Simulation summary

formula, symmetry, theory, ΔEf [eV per atom], observed
LaTh2, Immm, r²SCAN, 0.0, -
Li4CeSi2, R-3m, r²SCAN+rVV10, -0.4, -
LiLa3Bi5, P63/mcm, r²SCAN+rVV10, -0.9, -
NiPdSb2, P-3m1, r²SCAN+rVV10, -0.4, -
DyS2, P4/nmm, r²SCAN, -1.9, -
Ca2TaNbN4, R-3m, r²SCAN+rVV10, -1.5, -
AcGaO, I41/amd, r²SCAN+rVV10, -2.2, -
PbCr2Se4, P2/m, r²SCAN+rVV10, -0.7, -
HgSO4, P-42c, HSE06+D3, -1.0, "HgSO4 (Pmn21): formation enthalpy -707.4 kJ/mol, or -1.222 eV/atom (powder, standard thermochemical table)"
WC-type MoN, P-6m2, r²SCAN, -0.4, MoN (phase not stated): formation enthalpy -70 kJ/mol
rocksalt HfN, -, r²SCAN, -1.9, formation enthalpy -369.3 kJ/mol (298 K)
NbTe4I, P-1, r²SCAN+D4, -0.4, -